When EuIr2Si2 (europium iridium silicide) (space group I4/mmm) is calculated with vdW-DF-cx, the volume is 16.8 Å³ per atom. In experiments on EuIr2Si2 (I4/mmm), the volume is 16.78 Å³/atom (diffraction).

We ran r²SCAN on Ni2TiAl (space group Fm-3m) and found that its volume is 12.5 Å³ per atom.